Crystal & Symmetry & Case & Method & Remark & Result & measured \\
\hline
orthorhombic ordered Mg0.875Zn0.125S & Cmmm & neutral Mg vacancy (V_Mg) (site 2 of 4), 32-atom cell & PBE & doubtful: the moment doesn't fit the electron count, so bands are partly filled on this k-mesh & net spin magnetic moment per cell 1.474 μB; highest spin magnetic moment among all atomic sites 0.193 μB & - \\
cubic Ge3N4 & I-43d & neutral N vacancy (V_N), 28-atom cell, Ge-rich & PBEsol+D3 & doubtful: it includes the strain energy of another functional's geometry & E_f 2.40 eV & - \\
alpha-GeSe & Pnma & sheet, 1 layer & r2SCAN & - & E_vac − E_CBM 3.31 eV & GeSe (Pnma): electron affinity 4.27 eV (ionisation energy less the band gap) \\
monoclinic Sn3S2Se4 & Cm & 2D form, 1 layer & PBE+D3(BJ) & - & formation enthalpy -0.32 eV atom⁻¹ & - \\
trigonal ordered Ga0.5Al0.5Sb & P3m1 & (11-20) surface, 6.6 Å film & SevenNet-l3i5 (machine-learned potential) & - & surface energy σ 0.39 J m-2 & - \\
rhombohedral BaPbSSe & R3m & (11-20) surface, 6.8 Å film & HSE06@PBE & - & theoretical direct gap Eg,dir 1.824 eV & - \\
trigonal MgGeN2 & P3m1 & (11-20) surface, 6.4 Å film & SevenNet-l3i5+D3(BJ) (machine-learned potential) & - & surface energy σ 1.47 J m-2 & - \\
trigonal Hf2TiNb3N6 & P3m1 & - & PBE & - & DOS within ~0.4 eV of EF 0.325 states/eV per atom & - \\
BiTiO3 & R-3c & - & optB86b-vdW & - & DOS within ~0.4 eV of EF 0.408 states/eV per atom & - \\
Sn3GeO8 & P2/m & - & PBEsol & - & theoretical width of the largest electronic gap close to EF 0.874 eV; theoretical electronic gap between occupied and empty levels 0.874 eV & - \\
diamond cubic Si & Fd-3m & (001) surface, 21.8 Å film, hydrogen-capped & PBEsol & - & nucleus-to-nucleus film thickness excluding hydrogen atoms 20.34 Å; shortest distance between non-H atoms 2.342 Å & - \\
HfTiGeSiO8 & Pm & - & PBEsol & - & theoretical VBM–CBM gap 1.86 eV & - \\
K2Na2H4Se3S & Cm & - & r2SCAN & - & directional harmonic mean hole mass ⟨1/mh*⟩⁻¹ 0.903 m0; enthalpy of mixing ΔH_mix from the Pm end members KNaH2S2 and KNaH2Se2 1.689 meV per atom & - \\
monoclinic Y2TaNbO8 & C2 & Br substitutional on O (Br_O) (site 1 of 4), 1 in 16 & SevenNet-0 (machine-learned potential) & - & energy of substitution 4.74 eV & - \\
rhombohedral ordered Mg0.5Zn0.5O & R-3m & neutral Mg vacancy (V_Mg), 28-atom cell, from the pure elements & SevenNet-0 (machine-learned potential) & - & E_f 6.47 eV & - \\
CsK3Cl4 & C2/m & Ba substituting for Cs, 1 in 4 & PBE & - & length of lattice vector a 15.39 Å; lattice parameter b 4.659 Å; cell length c 8.075 Å; mean distance between the dopant and its 6 nearest neighbours 3.118 Å; relative change in mean atomic volume 1.252 % & - \\
Sr2HfRuO6 & I4/m & - & MACE-MPA-0 (machine-learned potential) & without LO-TO splitting & top zone-centre optical mode 730 cm^-1 & - \\
MoS2 & - & 2D form & HSE06 & - & theoretical width of the largest electronic gap close to EF 2.394 eV; theoretical electronic gap between occupied and empty levels 2.394 eV & - \\
trigonal ScGe2SbSe5 & P3m1 & - & LDA & doubtful & conduction-band effective mass 0.60 m0 & - \\
trigonal Si6Sn5Ge & P31m & - & PBE & doubtful: it includes the strain energy of another functional's geometry & enthalpy of mixing ΔH_mix from the P-6m2 end members SiGe and SiSn 8.666 meV per atom & - \\
AuSn2 & Fm-3m & (111) surface, 11.6 Å film & PBEsol & - & WF 4.10 eV & - \\
hexagonal Ti4SiPd & P-6m2 & (11-20) surface, 4.5 Å film & PBEsol & doubtful: it includes the strain energy of another functional's geometry & surface energy σ 2.02 J m-2 & - \\
monoclinic GeSi2N4 & P21/m & neutral N vacancy (V_N) (site 3 of 4), 28-atom cell & PBEsol & - & average outward movement of the atoms coordinating the defect site -0.092 Å; maximum displacement of a host atom from its unrelaxed position 0.202 Å & - \\
PdTa2Te3Se3 & - & 2D form & PBEsol & - & DOS within ~0.4 eV of EF 0.225 states/eV per atom & - \\
hexagonal CrMoN2 & P63/mmc & (10-10) surface, 12.0 Å film & PBE & doubtful & WF 4.79 eV & - \\
GeSiO4 & P21 & (100) surface, 13.2 Å film & PBE & - & surface energy σ 1.49 J m-2 & - \\
hexagonal ordered Sn1.5Si1.5N4 & P-6 & neutral N vacancy (V_N) (next to 2 Si), 28-atom cell & LDA & - & theoretical electronic gap between occupied and empty levels 0.000 eV & - \\
trigonal GeSSe & P3m1 & neutral Se vacancy (V_Se) (site 1 of 2), 24-atom cell & PBE+D3(BJ) & - & DOS within ~0.4 eV of EF 0.240 states/eV per atom & - \\
ScTiN2 & Pmmn & neutral N vacancy (next to 2 Sc and 4 Ti), 32-atom cell & LDA & - & DOS within ~0.4 eV of EF 0.323 states/eV per atom & - \\
AgCuF4 & P21/c & (001) surface, 11.4 Å film & LDA & doubtful: the gap is so narrow that the bands may be crossed or inverted & theoretical direct gap Eg,dir 0.072 eV & - \\
In2PSb & P3m1 & Sn substituting for In (next to 3 P and 1 Sb), 1 in 18 & PBEsol & - & DOS within ~0.4 eV of EF 0.121 states/eV per atom & - \\
trigonal HfWCN & P3m1 & Zr substitutional on Hf (Zr_Hf), 1 in 9 & PW91 & - & DOS within ~0.4 eV of EF 0.375 states/eV per atom & - \\